Simulation summary

Crystal  Space group  System  Method  Remark  Result  expt.
ilmenite zinc metastannate  -  ε_[0001] = -1%, uniaxial  TASK  -  hole eff. mass (directional harmonic avg.) 3.053 m0  -
BaSrAl4Ge4  Cmmm  +1.5% shear strain between [100] and [001]  PBEsol  -  N(E) within ~0.2 eV of E_F 0.212 states/eV per atom; shear stress τ 0.231 GPa  -
C₆H₄ClNO  P2₁  ε_biax = -1% in the (100) plane  r2SCAN+D4  -  volume per atom 11.5 Å^3/atom  -
Ta₂Ir₃Co₃  Pm  -  r²SCAN  -  ρ 17.21 g/cm³; mean nearest-neighbour distance 2.592 Å; unit-cell parameter a 5.355 Å; lattice constant b 4.309 Å; lattice constant c 5.376 Å; conventional unit cell angle β 119.8 °  -
Nb₆Pt₇  R3̄m  -  r²SCAN  -  bulk modulus K 246 GPa  -
Ba₅AuZn₄  P4/mmm  -  LDA  -  computed E_gap 0.00 eV  -
Cs₂CoSeSF  Cm  under uniaxial strain of +2% in the [112̄0] direction, other dimensions fixed  PBEsol  doubtful  hole eff. mass (directional harmonic avg.) 2.751 m0  -
Ti₃Co₅  P4/mmm  -  PBEsol  -  C13 136.1 GPa; C33 281.6 GPa; C44 78.40 GPa; largest on-site spin moment 1.177 Bohr magnetons; Poisson's ratio (Voigt–Reuss–Hill average) 0.333; polycrystalline longitudinal sound velocity 6.123 km s⁻¹  -
ordered TiFeCoAl₀.₅Ga₀.₅  P4̄m2  -  r²SCAN  -  computed E_gap 0.24 eV  -
ordered TaPdGe₀.₅Si₀.₅  Pmc2₁  -  vdW-DF3-opt1  -  ΔE_f -0.52 eV/atom  -
ordered Cd₀.₄Hg₀.₆S₀.₄Te₀.₆  Imm2  at a pressure of 4.5 GPa  r²SCAN  -  N(E) within ~0.2 eV of E_F 0.323 states/eV per atom  -
ordered In₀.₂₅Sc₀.₁₂₅Al₀.₆₂₅N  Cm  -  PBEsol  -  volume per atom 12.0 Å^3/atom  -
MnCoZn₂  P4/mmm  -  HSE06  -  magnetization M 1.45 μB/atom  -
Ag₂HgSnSSe₃  Cm  -  HSE06  doubtful: it includes the strain energy of another functional's geometry  ΔE_f -0.32 eV/atom  -
YSeH  P6̄m2  -  HSE06  -  ρ 5.683 g/cm³; mean nearest-neighbour distance 2.454 Å; unit-cell parameter a 3.825 Å; lattice constant c 3.895 Å; average Y-site bond length (3 nearest neighbors) 2.208 Å  a = 3.833 Å
ordered Ga₀.₅Al₀.₅As₀.₅Sb₀.₅  P3m1  -  PBEsol  -  lowest optical phonon frequency at Γ (imaginary shown as negative) 45.40 cm⁻¹  -
CoPd3  P63/mmc  -  vdW-DF2  -  computed E_gap 0.00 eV  -
BaTa2S6  C2/m  -  mTASK  -  m_e* 0.75 m0  -
IrCr₂AsO₈  Cmmm  -  MACE-MPA-0 (machine-learned potential)  -  lowest optical phonon frequency at Γ (imaginary shown as negative) 113.0 cm⁻¹  -
ordered In₀.₁₂₅Al₀.₈₇₅As₀.₈₇₅P₀.₁₂₅  Cm  ε_biax = +1.5% in the (100) plane  PBEsol  doubtful  m_e* 0.33 m0  -
B₃NP₂  P3m1  -  PBEsol  -  bulk modulus K 198 GPa  -
Pb₂ZnS₂Se  Cmc2₁  -1.5% equibiaxial strain in (001), other strain components zero  N12-SX  -  computed E_gap 1.59 eV  -
Mo₃Co₃Cu  R3m  at a pressure of 12 GPa  PBEsol  -  relative change in volume ΔV/V_0 -4.638 %  -
TiRu₄In  F4̄3m  -  PBEsol  -  lowest optical phonon frequency at Γ (imaginary shown as negative) -27.73 cm⁻¹  -
ordered Mg₀.₅Hg₀.₅S  Cm  +2% equibiaxial strain in (001), other strain components zero  PBEsol  -  strain energy per atom 7.314 meV atom⁻¹; direction-averaged in-plane stress σ_ip (positive for tension) 2.422 GPa  -
ordered Hf₀.₅Zr₀.₅S₁.₅Te₀.₅  P3m1  -  r2SCAN+SOC  -  N(E) within ~0.2 eV of E_F 0.232 states/eV per atom  -
SnZnSe₂  P3m1  -  rev-vdW-DF2  -  volume per atom 27.9 Å^3/atom  -
SnPt3Se8  P-3m1  -  rev-vdW-DF2  -  ΔE_f -0.36 eV/atom  -
ordered Mg₀.₅Cd₀.₅Te₀.₂₅Se₀.₇₅  Pm  -  HSE06  -  total-energy difference E − E(ordered C2) 1.141 meV atom⁻¹  -
ordered Co₃Al₀.₅Ga₀.₅Si₂  P6/mmm  -  HISS  doubtful  magnetization M 0.22 μB/atom  -
MnGaAl₃  Imma  ferromagnetically ordered  PBEsol  -  unit-cell parameter a 4.885 Å; lattice constant b 9.639 Å; lattice constant c 6.441 Å; ρ 4.503 g/cm³; mean nearest-neighbour distance 2.438 Å  -
digallium pentatelluride  I4/m  ε_[100] = +1%, uniaxial  GW (G₀W₀@HSE06)  -  computed E_g (direct) 1.990 eV  Ga2Te5 (I4/m): smallest direct gap = 1.36 eV (film, optical absorption corrected for scattering)